Calculated properties

Crystal	Symmetry	System	measured	Method	Remark	Result
orthorhombic CsTbCdTe3	No. 63	-	-	r2SCAN+rVV10	-	specific heat at constant volume at 298 K 0.187 kJ/(kg K)
rhombohedral Cu3Cr8SnS16	No. 160	-	-	DFT (r2SCAN)	-	root-mean-square displacement of copper along the c axis at 298 K 0.096 Å; rms thermal displacement of Cu atoms normal to the c axis at 298 K 0.096 Å; root-mean-square displacement of chromium along the c axis at 298 K 0.077 Å; rms thermal displacement of Cr atoms normal to the c axis at 298 K 0.076 Å; root-mean-square displacement of tin along the c axis at 298 K 0.079 Å; rms thermal displacement of Sn atoms normal to the c axis at 298 K 0.079 Å
orthorhombic HoSeF	No. 62	-	-	DFT (r2SCAN)	-	average phonon frequency of the Ho atoms 117 cm-1; average phonon frequency of the Se atoms 141 cm-1; average phonon frequency of the F atoms 288 cm-1
hexagonal Sr3Ta6Si4O26	No. 189	-	-	DFT (r2SCAN)	-	maximum polar LO phonon wavenumber 1199 cm-1
triclinic Na5H7Se4O18	No. 2	-	-	DFT (r2SCAN)	has imaginary modes; without LO-TO splitting	top zone-centre optical mode 3631 cm-1
orthorhombic ErSeI	No. 59	-	-	r2SCAN+rVV10	-	√⟨u²⟩ per Cartesian component for Er at 298 K 0.108 Å; √⟨u²⟩ per Cartesian component for Se at 298 K 0.108 Å; √⟨u²⟩ per Cartesian component for I at 298 K 0.148 Å
orthorhombic CaGe2O5	No. 55	CB electrons	-	r2SCAN + SOC	-	thermoelectric power at 300 K and a carrier density of 1e+18 cm⁻³ -351 μV K⁻¹; thermoelectric power at 300 K and a carrier density of 1e+19 cm⁻³ -166 μV K⁻¹; thermoelectric power at 300 K and a carrier density of 1e+20 cm⁻³ -47 μV K⁻¹
rhombohedral Na2Hf(OH)6	No. 148	-	volume 9.84 Å³/atom (diffraction)	r2SCAN+rVV10	-	atomic volume 9.4 Å^3/atom
ferroselite (iron diselenide)	-	at T = 300 K	-	DFT (r2SCAN)	-	phonon frequency at 50% of cumulative κ_lat (grain size 100 nm) 134 cm-1; phonon frequency at 90% of cumulative κ_lat (grain size 100 nm) 213 cm-1
monoclinic Ca4Te2SeS	No. 10	at T = 300 K	-	r2SCAN+rVV10	-	κ_L along a in a single 100 nm grain 3.1 W/m-K; lattice contribution to the thermal conductivity along b within one grain of size 100 nm 3.4 W/m-K; lattice thermal conductivity κ_L of an individual 100 nm crystallite along the c axis 3.0 W/m-K
tetragonal Ba2IrO4	No. 142	at T = 300 K	-	DFT (r2SCAN)	metallic, and in good metals electrons carry most of the heat; the lattice part leaves out scattering by electrons, so may be too high	κ_L along a in a single 100 nm grain 2.7 W/m-K; lattice contribution to the thermal conductivity along b within one grain of size 100 nm 2.7 W/m-K; lattice thermal conductivity κ_L of an individual 100 nm crystallite along the c axis 1.2 W/m-K
orthorhombic TiOF2 (titanyl fluoride)	No. 20	-	-	DFT (r2SCAN)	signs depend on the cell's orientation	SHG coefficient d14 -0.30 pm/V